{"compound": "SrIn3Ge", "space_group": "I4mm", "system": "compare: mixture", "method": "LDA", "LDA equilibrium volume [Å^3/atom]": 26.05, "E_form calculated within the LDA [eV atom⁻¹]": -0.295}
{"compound": "SnNbTa", "space_group": "No. 151", "method": "r2SCAN", "formation energy [eV atom⁻¹]": -0.09}
{"compound": "TaMg5O3N3", "space_group": "No. 157", "method": "r²SCAN+rVV10", "formation energy [eV atom⁻¹]": -2.06}
{"compound": "Cu2Ba3Te", "space_group": "No. 156", "method": "r2SCAN", "atomic volume [Å^3/atom]": 39.1}
{"compound": "SbC2H2I3", "space_group": "No. 123", "method": "r²SCAN with spin-orbit coupling", "signed inversion gap at the r2SCAN level (positive if normal, negative if inverted) [eV]": -1.09}
{"compound": "SrTl2O2", "space_group": "No. 166", "method": "HSE06", "computed minimum direct energy gap [eV]": 2.67, "theoretical density [g/cm3]": 8.11}
{"compound": "SbTeCl", "space_group": "No. 31", "method": "r²SCAN+rVV10", "theoretical density [g/cm3]": 4.92, "formation energy with respect to competing phases [meV atom⁻¹]": 69, "atomization energy per atom [eV atom⁻¹]": 2.69}
{"compound": "KGe3NbO9", "space_group": "No. 188", "method": "r2SCAN", "computed minimum direct energy gap [eV]": 4.08}
{"compound": "Cd2Tl2TeO6", "space_group": "No. 12", "method": "r²SCAN+rVV10", "formation energy [eV atom⁻¹]": -1.16}
{"compound": "YbCoSi3", "space_group": "I4mm", "method": "r2SCAN", "theoretical density [g/cm3]": 6.91, "formation energy with respect to competing phases [meV atom⁻¹]": -5, "atomization energy per atom [eV atom⁻¹]": 4.71, "electronic density of states at the Fermi level N(E_F) [per eV per atom]": 0.45}
{"compound": "SnPtCa", "space_group": "No. 216", "method": "r2SCAN", "atomic volume [Å^3/atom]": 24.4}
{"compound": "HgMg3Sr", "space_group": "No. 129", "system": "wavelength: 300, thickness: 10", "method": "PBEsol", "minimum principal-axis plasma energy ħω_p,min [eV]": 2.36, "reflectivity R(λ = 300 nm) [%]": 71, "plasmonic quality factor −ε_1/ε_2 at 300 nm": 2.23, "lightness in CIE L*a*b* colour space": 90, "CIE a*": 1, "yellowness (b*)": -6}
{"compound": "Zn2Rb2TeS4", "space_group": "No. 12", "method": "HSE06", "computed band gap E_g [eV]": 2.60}
{"compound": "TcMgP", "space_group": "No. 129", "method": "a learned potential, quasi-harmonic to first order, on a structure that the potential relaxed and DFT didn't", "orientationally averaged coefficient of linear thermal expansion α at 300 K from a machine-learned interatomic potential [ppm/K]": 7.4, "average linear CTE (300–1000 K, MLIP) [ppm/K]": 8.1, "average Grüneisen parameter at 300 K from a machine-learning potential": 1.27, "thermal pressure coefficient αK_T at 300 K (MLIP) [MPa/K]": 2.91, "a-axis CTE at 300 K (MLIP) [ppm/K]": 4.1, "linear thermal expansion coefficient along the b axis at 300 K from a machine-learned potential [ppm/K]": 4.1}
{"compound": "Zn2PbS2", "space_group": "No. 156", "system": "wavelength: 555, thickness: 200", "method": "PBEsol, for the best-conducting or the mean polarisation", "remark": "above a zero of ε1 at 0.48 eV that is too damped to count", "lowest plasmon energy (best-conducting or mean polarization) [eV]": 1.72}
{"compound": "CsGeI2Br", "space_group": "No. 7", "method": "r²SCAN+rVV10", "theoretical density [g/cm3]": 4.52, "formation energy with respect to competing phases [meV atom⁻¹]": 4, "atomization energy per atom [eV atom⁻¹]": 2.88}
{"compound": "PbF2", "space_group": "No. 164", "system": "start: r²SCAN", "method": "GW (G₀W₀@r²SCAN)", "computed band gap E_g [eV]": 4.41, "experiment": "PbF2 (cubic, Fm-3m): band gap = 5.0 eV"}
{"compound": "OsSc2", "space_group": "No. 139", "method": "phonons alone in r²SCAN, at 300 K", "electronic mean free path ℓ at T = 300 K [nm]": 17.4}
{"compound": "MnCoF4", "space_group": "No. 166", "method": "r²SCAN+U", "net magnetization [Bohr magnetons per atom]": 0.33}
{"compound": "ZrScTe4Br", "space_group": "No. 25", "method": "r²SCAN+rVV10", "atomic volume [Å^3/atom]": 32.2}
{"compound": "TcMg2LiN4", "space_group": "No. 33", "method": "r2SCAN", "theoretical density [g/cm3]": 3.50, "formation energy with respect to competing phases [meV atom⁻¹]": 8, "atomization energy per atom [eV atom⁻¹]": 4.49}
{"compound": "Zr6TcPb2", "space_group": "P-62m", "method": "linear response in PBEsol", "EPC constant λ": 0.76}
{"compound": "PdRuSc2", "space_group": "No. 225", "method": "PBEsol", "formation energy [eV atom⁻¹]": -0.76}
{"compound": "Li2OsP2", "space_group": "P4/mbm", "method": "r2SCAN", "theoretical density [g/cm3]": 6.30, "formation energy with respect to competing phases [meV atom⁻¹]": 38, "atomization energy per atom [eV atom⁻¹]": 4.23, "electronic density of states at the Fermi level N(E_F) [per eV per atom]": 0.22}
{"compound": "Ga2Br3Cl", "space_group": "Cm", "method": "the Wannier-Mott model (on r²SCAN's masses and permittivity)", "E_b (Wannier-Mott) [eV]": 0.327, "Wannier-Mott exciton radius [angstrom]": 6.1}
{"compound": "Rh3Y2GeH2", "space_group": "No. 166", "method": "r2SCAN", "net magnetization [Bohr magnetons per atom]": 0.00}
{"compound": "TaAgO3", "space_group": "No. 167", "method": "r²SCAN+rVV10", "atomic volume [Å^3/atom]": 12.0, "experiment": "TaAgO3 (R3c): volume = 12.10 Å³/atom (diffraction)"}
{"compound": "SnPbS2", "space_group": "No. 166", "method": "r2SCAN", "atomic volume [Å^3/atom]": 25.6}
{"compound": "ZnThAsN", "space_group": "No. 129", "method": "HSE06", "atomic volume [Å^3/atom]": 18.9}
{"compound": "PdBr2F", "space_group": "No. 71", "method": "r²SCAN+rVV10, for the best-conducting or the mean polarisation", "lowest plasmon energy (best-conducting or mean polarization) [eV]": 3.37}
{"compound": "ScCsH4", "space_group": "No. 123", "method": "r²SCAN+rVV10", "theoretical density [g/cm3]": 2.92, "formation energy with respect to competing phases [meV atom⁻¹]": 149, "atomization energy per atom [eV atom⁻¹]": 2.76}
{"compound": "IrFe", "space_group": "No. 221", "method": "r2SCAN", "majority-minus-minority spin polarisation of the current [%]": 0.0, "minimum plasma frequency over all directions [eV]": 2.11, "maximum plasma frequency over all directions [eV]": 2.11, "resistivity–mean free path product [10⁻¹⁶ Ω m²]": 39.8, "(ρλ)_min (best transport axis) [10⁻¹⁶ Ω m²]": 39.8, "ρ × λ (worst-case axis) [10⁻¹⁶ Ω m²]": 39.8}